Q: What does PET-MAD-S 1.6 (machine-learned potential) give for SnGe5Se6 (Pm, #6)?
A: The volume is 24.6 Å³ per atom.

Q: What does PBE give for SnSi7C8 (Pm)?
A: The formation energy is -0.08 eV per atom.

Task: estimate the rev-vdW-DF2 result for TlLa3 (Pm-3m, #221).
Answer: density of states within about 0.2 eV of the Fermi level 1.315 states/eV per atom and mean Fermi velocity 3.000 10⁵ m/s

Q: What does HSE06@PBE give for PtZrS2Se2 (P3m1, #156)?
A: The calculated smallest direct gap is 2.007 eV.

Q: What does PBE give for NiPt3Si4 (Pm, #6) ((001) biaxial strain, ε = -1.5%)?
A: The lattice constant a is 5.421 Å, the lattice constant b is 3.517 Å, the lattice constant c is 6.036 Å, the density is 10.91 g/cm³, the mean distance to the nearest neighbour is 2.387 Å and the shortest distance from Ni to its first shell of neighbours is 2.359 Å.

Q: What does PBEsol give for cubic CsI?
A: The volume is 46.0 Å³ per atom.
In the lab, it shows a volume of 47.62 Å³/atom (diffraction).

Task: estimate the LDA result for SnGeS2 (Cmc21) (remark: without LO-TO splitting).
Answer: highest zone-center phonon 301 cm⁻¹

Task: estimate the MACE-MPA-0 (machine-learned potential) result for BaAl2RuO6 (R32) (remark: without LO-TO splitting).
Answer: highest zone-center phonon 777 cm⁻¹

Q: What does LDA give for a sheet of PbBr2?
A: The ionization energy is 7.02 eV.

Q: What does PBEsol give for ZrSiC2 (Pm, #6)?
A: The mean distance from the Zr site to its first shell of neighbours is 2.309 Å.

Q: What does PBEsol give for HfSi2C3 (I-4m2, #119)?
A: The calculated smallest direct gap is 0.250 eV.

Task: estimate the r2SCAN result for elpasolite Cs2LiYCl6 (Fm-3m) (remark: without LO-TO splitting).
Answer: highest zone-center phonon 281 cm⁻¹

Q: What does LDA give for Ga4N (P-43m, #215)?
A: The density is 6.296 g/cm³, the mean distance to the nearest neighbour is 1.992 Å, the lattice constant a is 4.259 Å and the mean distance from the Ga site to its first shell of neighbours is 1.992 Å.

Q: What does PBEsol give for rock-salt CrN (Fm-3m) (remark: not the ground state)?
A: The magnetic moment is 0.92 μB per atom.

Task: estimate the PBE result for Re2SSeTe2 (P3m1, #156).
Answer: density of states within about 0.2 eV of the Fermi level 0.919 states/eV per atom

Q: What does PBE give for CrLi2Te2 (P-4m2, #115)?
A: The formation energy is -0.54 eV per atom.

Q: What does MACE-MPA-0 (machine-learned potential) give for Ni9NbTaTi (P4mm, #99)?
A: The elastic constant C44 is 81.25 GPa, the Poisson's ratio (Hill average) is 0.332, the longitudinal speed of sound in a polycrystal is 5.484 km/s, the transverse speed of sound in a polycrystal is 2.752 km/s and the elastic Debye temperature is 398.4 K.

Task: estimate the PET-OMat-S (machine-learned potential) result for MoZrN2 (R-3m, #166).
Answer: shear modulus (Hill average) 74.40 GPa, Young's modulus (Hill average) 205.4 GPa, elastic constant C11 401.7 GPa, elastic constant C12 288.5 GPa, elastic constant C13 187.2 GPa and elastic constant C33 456.0 GPa

Task: estimate the PBEsol result for AlNi6Pd (P4/mmm, #123).
Answer: lattice constant a 3.561 Å, lattice constant c 7.069 Å, density 8.993 g/cm³, mean distance to the nearest neighbour 2.486 Å, shortest distance from Pd to its first shell of neighbours 2.518 Å and longest distance from Pd to its first shell of neighbours 2.543 Å

Q: What does PET-OMAD-S (machine-learned potential) give for sulvanite-type TaCu3S4 (P-43m, #215) (remark: without LO-TO splitting)?
A: The highest zone-center phonon is 410 cm⁻¹.
Measurements on TaCu3S4 (P-43m) find a highest zone-centre phonon of 413 cm⁻¹ (nanostructure, Raman).

Task: estimate the HSE06@PBE result for GaAl3As4 (Cm) (+4.5% shear strain between [001] and [010]).
Answer: calculated smallest direct gap 1.602 eV
Experiment gives unstrained Ga0.25Al0.75As (alloy, F-43m) a smallest direct gap of 2.42 eV (300 K, Schottky barrier photoresponse).

Q: What does MACE-MPA-0 (machine-learned potential) give for Ti3HfO8 (Cm, #8) (remark: doubtful)?
A: The volume is 13.0 Å³ per atom.

Q: What does r2SCAN give for Ga2PAs (Pmn2_1, #31) ((001) biaxial strain, ε = -1%)?
A: The lowest optical phonon at the zone centre (negative if imaginary) is 77.64 cm⁻¹, the mean electronic relative permittivity is 10.26 and the long-wavelength refractive index (mean over directions) is 3.203.

Task: estimate the LDA result for HfSiC2 (P6_3mc, #186).
Answer: electron effective mass 0.29 electron masses